Calculated properties

When V2MoZn (Immm) is calculated with r²SCAN, the volume per atom is 13.9 Å3/atom. We ran SevenNet-l3i5+D3(BJ) (machine-learned potential) on MgCd5S2Te4 (P3m1) (at 6 GPa) and found that its volume per atom is 27.9 Å3/atom. When unstrained NW (P-6m2) is measured, the volume is 10.23 Å³/atom (diffraction). We ran HSE on WC-type NW ((101̄0)-plane biaxial strain: +2%) and found that its volume per atom is 10.3 Å3/atom. When trigonal Cd₂HgSTe₂ (P3m1, trigonal) is calculated with PET-OMat-S (machine-learned potential), the volume per atom is 33.0 Å3/atom. We ran PET-OMat-S (machine-learned potential) on tetragonal Al₂RuW (P4/mmm, tetragonal) and found that its volume per atom is 14.7 Å3/atom. When monoclinic AuV (P2₁/m, monoclinic) is calculated with PET-OMAD-S (machine-learned potential), the volume per atom is 15.1 Å3/atom. When NbS2IBr (P-1) is calculated with rVV10, the volume per atom is 27.0 Å3/atom. When monoclinic Au₂InPd₂ (C2/m, monoclinic) is calculated with r2SCAN+SOC, the volume per atom is 16.8 Å3/atom. When monoclinic AsBa₃ISe₂Sr (Pm, monoclinic) is calculated with r²SCAN, the volume per atom is 37.5 Å3/atom. We ran vdW-DF-C09 on Ag2ZnGeTe2Se2 (P1) and found that its volume per atom is 26.6 Å3/atom. When rhombohedral LaNOSr (R3m, rhombohedral) is calculated with GGA-PBEsol, the volume per atom is 17.7 Å3/atom. We ran r²SCAN on NaIrTe2 (P-3m1) and found that its volume per atom is 25.1 Å3/atom.